BaTh2IrPt2 (space group Cmcm); GGA-PBE; total magnetic moment per atom 0.00 μB per atom
Cs1 Li1 S1 (space group No. 129); r2SCAN+rVV10; total magnetic moment per atom 0.00 μB per atom
Th2Ru2Pb (space group P4/mbm), (201) surface; RPBE; adsorption energy of atomic nitrogen at the GGA-RPBE level -0.50 eV
Cs1 Lu1 O2 (space group No. 194); r2SCAN+rVV10; total magnetic moment per atom 0.00 μB per atom
Al-doped 4H-SiC (10^20.2 cm⁻³) grown at 2200 °C with an anion share of 1; our DFT code (r2SCAN); log₁₀ of the valence-band hole concentration in cm⁻³ 19.77; thermal ionisation energy of the acceptor 0.160 eV; log₁₀ of the solubility C_sol in cm⁻³ 20.65; supersaturation in energy terms -0.480 eV
chabazite-type SiO2 with 2 bridging CH2 groups; PBE perturbation theory for the electronic part and Born charges, with r2SCAN-D4 force constants; low-frequency dielectric constant 2.86
GaInAs2 at +1.4% strain; GGA-PBEsol; excess energy over the binary phases 20.0 meV/atom
In1 Rh1 Sn1(010) slab (space group No. 69); RPBE; adsorption energy of atomic oxygen at the GGA-RPBE level 0.71 eV; adsorption energy of CO calculated with the RPBE functional -0.89 eV; ΔE_O* − ΔE_CO* from RPBE 1.59 eV
ZnTe:P (N_P = 10^19 cm⁻³, T_growth = 1000 °C, anion share = 0.3); HSE (33% exact exchange) defect energies in mass action; log₁₀ of the valence-band hole concentration in cm⁻³ 19.00
indium(III) arsenate (space group No. 13); r2SCAN+rVV10; ΔH_f -1.61 eV per atom; vs experiment: InAsO4 (phase not stated): formation enthalpy -1.69 eV/atom (298 K)
Ge1 I2 La2 (space group No. 166); rev-vdW-DF2; calculated bandgap 0.36 eV
tin monoselenide (space group No. 36); r2SCAN+rVV10; V/N 27.2 Å3/atom; vs experiment: SnSe (Fm-3m): volume 27.27 Å³/atom (diffraction)
Cd recoil in GaSb under −2.2% strain; GGA-PBEsol; relaxation volume of the defect pair -18.9 Å3
As2 Ni2 Tb1(101) slab (space group No. 62); r²SCAN (remark: on the Tb side of (101), nearest to Ni); E_ads(dissociated CH4, adjacent fragments, r2SCAN) 0.34 eV
TiN on 1.8 nm HfO2 and 0.5 nm SiO2, cap plane with 1 La, oxygen plane with 3 N, contact plane with 4 W; GGA-PBE; work of separation 5.31 J/m2
Al2 Ca3 Si6(01-13) slab (space group No. 164); r²SCAN; specific surface energy 0.63 J/m2
Pa1 Pd2 Sn1 (space group No. 225); r²SCAN; maximum magnetic moment on an individual atom 0.60 μ_B; μ_0M 0.11 T; abs(P(E_F)) 12 %; FM stabilisation energy against the most favourable competing order 16 meV per magnetic atom
barium diuranate (space group No. 139); HSE; calculated bandgap 3.20 eV
BaRu2SiAs (space group I4mm); r²SCAN; total magnetic moment per atom 0.00 μB per atom
GaSb, doped with 10^19.7 cm⁻³ Ge, grown at 550 °C with anion share 0.5 and 10^−2.5 bar of hydrogen, annealed at 375 °C; VASP (PBEsol); log₁₀ of the valence-band hole concentration in cm⁻³ 19.71; log₁₀(compensating charge density/cm⁻³) 15.2; log₁₀ of the solubility C_sol in cm⁻³ 20.51; supersaturation in energy terms -0.397 eV
B2 Be1 Pt2(101) slab (space group No. 139); GGA-PBE; E_vac − E_F 4.71 eV
platinum(II,IV) oxide(100) slab (space group No. 223); r2SCAN+rVV10; E_vac − E_F 6.20 eV
Hf2 N2 S1(01-13) slab (space group No. 164); r2SCAN+rVV10; specific surface energy 1.62 J/m2
ilmenite-type zinc metastannate; NEVPT2; position of the ³T_2(³F) band of Ni²⁺ 0.88 eV; Ni²⁺ ³T_1(F) absorption band energy 1.50 eV; ligand-field excitation energy to the ³T_1(P) state of nickel(II) 3.15 eV